At the PBEsol level, CsRbAu2O4 [Amm2] shows a calculated minimum direct band gap of 1.920 eV.

According to HSE03, cadmium zirconate [Pnma] has a calculated minimum direct band gap of 3.916 eV.

According to HSEsol, indium(II) sulfide [R3m] (-3.6% isotropic strain within the (0001) plane) has a calculated minimum direct band gap of 2.264 eV. Measurements on unstrained InS (β, orthorhombic) find a smallest direct gap of 2.58 eV.

According to CAM-B3LYP, 3C-carborundum (+1% isotropic strain within the (111) plane) has a calculated minimum direct band gap of 9.040 eV, an energy relative to the unstrained structure of 3.829 meV per atom and an average of the two in-plane principal stresses (tension taken as positive) of 6.120 GPa. Experimentally, unstrained SiC (cubic, F-43m) has a smallest direct gap of 6.0 eV (300 K).

At the HSE06 level, caesium silver indium chloride double perovskite [Fm-3m] shows a calculated minimum direct band gap of 2.578 eV.

According to r²SCANh, ordered Ba0.5Ca0.5F2 [I4_1/amd] (keeping the SrCaF4 lattice) has a calculated minimum direct band gap of 9.028 eV.

According to LDA, HfTiPtS6 [P3m1] has a calculated minimum direct band gap of 0.379 eV.

According to CAM-B3LYP, tellurium [R-3] has a calculated minimum direct band gap of 3.539 eV. Measurements on Te (P3121) find a band gap of 0.33 eV.

According to AM05, Mn2SnS4 [Cmmm] (+0.75% [010]/[100] shear strain) has a calculated minimum direct band gap of 0.626 eV.

According to HSE06, Mg2ZnSeTe2 [I-4m2] has a calculated minimum direct band gap of 2.441 eV and a hole effective mass mh* harmonically averaged over directions of 0.402 m₀.

At the r2SCAN level, kesterite Cu2ZnGeTe4 (-1.5% isotropic strain within the (001) plane) (remark: doubtful: the gap is so narrow that the bands may be crossed or inverted) shows a calculated minimum direct band gap of 0.192 eV.

According to DD-r²SCANH, BiAlO3 [R-3] (keeping the BiGaO3 lattice) has a calculated minimum direct band gap of 5.414 eV.